Calculated properties

Compound; Space group; System; Functional; Cell volume per atom [A^3/atom]; lab value
tungsten carbide (WC); P63mc, No. 186; -; PBEsol; 12.4; WC (P-6m2): volume = 10.38 Å³/atom (300 K, diffraction)
W2MoO9 (tungsten molybdenum oxide); Cmmm, No. 65; at 2.5 GPa; PBE; 15.1; -